r2SCAN predicts that K2ZnSnAs2 (space group P3m1) has a maximum phonon frequency ω_max at the Gamma point (no NAC) of 251 cm-1, a dS/dΩ of the strongest Raman line with ω > 50 cm⁻¹ of 2080.4 10⁻⁹ per cm and steradian, a differential Raman cross-section per unit volume summed over all non-LO lines above 50 cm⁻¹ of 5916.0 10⁻⁹ per cm and steradian and a strongest-peak-to-total Raman area ratio A_peak/A_total of 35 %.
HSE06+D3 predicts that SrBaO₂ (space group No. 166) has a calculated E_g of 3.92 eV.
r2SCAN predicts that TlCsF₄ (space group No. 123) has an electronic contribution to the dielectric constant of 2.37, a minimum optical phonon frequency at q = 0 of -30 cm-1 and a highest optical phonon frequency for q → 0 including the nonanalytic term of 515 cm-1.
r2SCAN predicts that Bi₂Mn₂Ba (space group No. 164) has a largest site-resolved magnetic moment of 4.37 Bohr magnetons, a volume magnetization μ_0M of 0.00 T and a FM stabilisation energy against the most favourable competing order of -173 meV per magnetic atom. Measurements on Bi2Mn2Ba (ThCr2Si2-type, I4/mmm) find an ordered moment of 3.83 μB (single crystal, for Mn, 4 K, single-crystal neutron diffraction).
r2SCAN predicts that Be₂RhNi (space group No. 225) has a V/N of 9.6 Å³ per atom.
r2SCAN predicts that BiTh₂Sb (space group No. 123) has a phonon-limited resistivity at 300 K along the most conductive direction (r2SCAN) of 26.93 uOhm cm, a ratio of the largest to the smallest principal resistivity calculated with r2SCAN of 1.01, a r2SCAN electron-phonon resistivity at 77 K in the Ziman approximation of 6.03 uOhm cm, a phonon-limited (1/ρ)(dρ/dT) at T = 300 K from r2SCAN of 0.34 % per K, a Drude mean free time of electrons at 300 K from the r2SCAN functional of 8.4 fs and a Drude plasma frequency calculated with r2SCAN of 4.65 eV.
r2SCAN gives Nb₂MgB₆ (space group No. 191) a ρ_ph(300 K) along the most conductive axis of 14.05 uOhm cm, a ρ_max/ρ_min over crystal directions of 3.09, a r2SCAN electron-phonon resistivity at 77 K in the Ziman approximation of 1.31 uOhm cm, a phonon-limited (1/ρ)(dρ/dT) at T = 300 K from r2SCAN of 0.47 % per K, a Drude mean free time of electrons at 300 K from the r2SCAN functional of 9.8 fs and a Drude plasma frequency calculated with r2SCAN of 5.25 eV.
HSE06 with spin-orbit coupling gives PaNa₃Te₄ (space group No. 65) a calculated E_g of 1.36 eV.
r2SCAN gives SnCd₂K₂As (space group No. 99) a volumetric mass density of 4.62 g/cc, an energy relative to competing phases of 35 meV per atom, a cohesion energy of 2.04 eV atom⁻¹ and a DOS at E_F of 0.17 per eV per atom.
rev-vdW-DF2 predicts that Na₃HS (space group No. 221) has a net spin moment of 0.00 μB per atom.
r²SCAN+rVV10 gives Th2COCl2 (space group P-4m2) a volumetric mass density of 7.96 g/cc, an energy relative to competing phases of -49 meV per atom and a cohesion energy of 6.75 eV atom⁻¹.
r2SCAN gives AlInN₂ (space group No. 26) (remark: without LO-TO splitting) a highest Γ-point phonon frequency of 723 cm-1.
r²SCAN, of the electrons alone, at long wavelengths predicts that TiPb₃O₆ (space group No. 6) has a n of 2.403 and a n_max − n_min of 0.076.
r2SCAN gives cubic perovskite PbMoO3 (space group Pm-3m) a net spin moment of 0.00 μB per atom.
r²SCAN, of the electrons alone, at long wavelengths gives AgSCN (space group No. 186) a n of 1.832 and a n_max − n_min of 0.276.
HSE06 gives CrTlS₂ (space group No. 160) a calculated E_g of 0.40 eV.
r2SCAN gives TlWSbO6 (space group Ima2) a net spin moment of 0.00 μB per atom.
r²SCAN, at 0 K, by one route predicts that CsSb₂F₇ (space group No. 42) has a spontaneous polarisation of 57.8 μC/cm².
r²SCAN+U predicts that SrNiO2 (space group Fd-3m) has a largest site-resolved magnetic moment of 1.71 Bohr magnetons, a volume magnetization μ_0M of 0.47 T and a FM stabilisation energy against the most favourable competing order of 2 meV per magnetic atom.
r2SCAN gives La₂O₂Te (space group No. 139) an effective hole mass m_h* along the direction of largest mass of 2.42 m0, an energy separation to the next band at the valence band maximum of 1.12 eV, a smallest splitting between the lowest and next conduction bands near the conduction band minimum of 0.11 eV, a minimum energy spacing between the highest and second-highest valence bands near the band edge of 0.00 eV, an abs(E_c↑ − E_c↓) of 0.00 eV and an energy separation between the VBM and the opposite-spin valence band edge of 0.00 eV.
r²SCAN+rVV10 gives PdSeBr₂ (space group No. 2) an effective mass of electrons of 0.72 m0.
r2SCAN predicts that Co₄Sr₃Ge₄ (space group No. 217) has a V/N of 19.1 Å³ per atom.
HSE06 gives WS₃ (space group No. 11) a calculated E_g of 0.00 eV.
PBEsol, quasi-harmonic to first order gives TiNb2GeC2 (space group P63/mmc) an average linear thermal expansion coefficient at 300 K (PBEsol) of 6.8 ppm/K, an average α_L (PBEsol, 300–1000 K) of 7.9 ppm/K, a PBEsol Grüneisen parameter γ at 300 K of 1.65 and a PBEsol temperature derivative of pressure at constant volume at 300 K of 4.31 MPa/K.